Simulation summary

Q: What does r2SCAN meta-GGA give for monoclinic Na$_2$Be(CO$_3$)$_2$ [C2] (remark: without LO-TO splitting)?
A: The maximum zone-center phonon frequency (no LO-TO splitting) is 1589 cm⁻¹.

Task: estimate the r2SCAN meta-GGA result for monoclinic ScSbO$_4$ [P2/c] (remark: without LO-TO splitting).
Answer: maximum zone-center phonon frequency (no LO-TO splitting) 763 cm⁻¹

Q: What does r2SCAN meta-GGA give for SrUON2 [Imma] (remark: without LO-TO splitting)?
A: The maximum zone-center phonon frequency (no LO-TO splitting) is 818 cm⁻¹.

Task: estimate the r2SCAN+rVV10 result for hafnon (hafnium silicate) (remark: without LO-TO splitting).
Answer: maximum zone-center phonon frequency (no LO-TO splitting) 1033 cm⁻¹
As measured, it has a highest zone-centre phonon of 1022 cm⁻¹ (powder, Raman spectroscopy).

Task: estimate the r2SCAN+rVV10 result for monoclinic RbB$_2$F$_7$ [C2/c] (remark: without LO-TO splitting).
Answer: maximum zone-center phonon frequency (no LO-TO splitting) 1295 cm⁻¹

Task: estimate the r2SCAN meta-GGA result for trigonal Na$_2$Sb(AsF$_6$)F$_6$ [P$\bar{3}$] (remark: without LO-TO splitting).
Answer: maximum zone-center phonon frequency (no LO-TO splitting) 726 cm⁻¹

Task: estimate the r2SCAN meta-GGA result for tetragonal TiSnO$_4$ [I$\bar{4}$m2] (remark: without LO-TO splitting).
Answer: maximum zone-center phonon frequency (no LO-TO splitting) 780 cm⁻¹

Q: What does r2SCAN+rVV10 give for TlScO2 [R-3m] (remark: without LO-TO splitting)?
A: The maximum zone-center phonon frequency (no LO-TO splitting) is 522 cm⁻¹.

Q: What does r2SCAN meta-GGA give for orthorhombic Sr$_3$Ca$_2$Au$_2$O$_8$ [Fmmm] (remark: without LO-TO splitting)?
A: The maximum zone-center phonon frequency (no LO-TO splitting) is 617 cm⁻¹.

Q: What does r2SCAN meta-GGA give for CaP2O6 [C2/m] (remark: without LO-TO splitting)?
A: The maximum zone-center phonon frequency (no LO-TO splitting) is 1328 cm⁻¹.

Task: estimate the r2SCAN+rVV10 result for tetragonal K$_2$TiOF$_4$ [P4mm] (remark: without LO-TO splitting).
Answer: maximum zone-center phonon frequency (no LO-TO splitting) 592 cm⁻¹

Task: estimate the r2SCAN+rVV10 result for cubic tin tungstate (remark: without LO-TO splitting).
Answer: maximum zone-center phonon frequency (no LO-TO splitting) 970 cm⁻¹
Measurements on it find a highest zone-centre phonon of 955.8 cm⁻¹ (Raman and infrared spectroscopy).